DFT results

USbTe (P4/nmm, no. 129) was studied in DFT (r2SCAN), where its net magnetic moment μ equals 0.9 Bohr magnetons per atom. When it is measured, the saturation moment per atom is 0.6433 μB (2 K, vibrating-sample magnetometry). CrNi6Sn (P4/mmm) was studied in DFT (r2SCAN), where its net magnetic moment μ equals 0.3 Bohr magnetons per atom. Within DFT (PBEsol), Mn2CuIn (F-43m) is found to have a net magnetic moment μ of 0.1 Bohr magnetons per atom. Within PBEsol+SOC, Li4Co7O16 (P21, no. 4) is found to have a net magnetic moment μ of 0.4 Bohr magnetons per atom. Within DFT (r2SCAN), MoPt2S4Te2 (C2/m, no. 12) is found to have a net magnetic moment μ of 0.2 Bohr magnetons per atom. Within BEEF-vdW, MgLa2Co2 (Cmmm, no. 65) (-2.4% uniaxial deformation along [001]) is found to have a net magnetic moment μ of 0.3 Bohr magnetons per atom. FeCoSi (P63/mmc, no. 194) was studied in PBEsol+SOC, where its net magnetic moment μ equals 0.7 Bohr magnetons per atom. monoclinic GdNbO4 (biaxial ε_∥ = +2%, (001) plane) was studied in PBEsol+U+SOC, where its net magnetic moment μ equals 1.2 Bohr magnetons per atom. Within vdW-DF2, TiFe2Al (P4/mmm, no. 123) (biaxial ε_∥ = -0.75%, (100) plane) is found to have a net magnetic moment μ of 0.1 Bohr magnetons per atom. When unstrained TiFe2Al (phase not stated) is measured, the saturation moment per atom is 0.0275 μB (4.2 K). Within DFT (PBEsol), CoPtCu3Al3 (P4mm, no. 99) (in the unit cell of CoPtNi3Al3) is found to have a net magnetic moment μ of 0.0 Bohr magnetons per atom. Within WC, VFeAs2 (Pmc21, no. 26) (↑↑ spin arrangement) is found to have a net magnetic moment μ of 0.3 Bohr magnetons per atom. Mn3Co5Pt2 (P3m1, no. 156) was studied in MS-B86bl (remark: doubtful), where its net magnetic moment μ equals 1.7 Bohr magnetons per atom.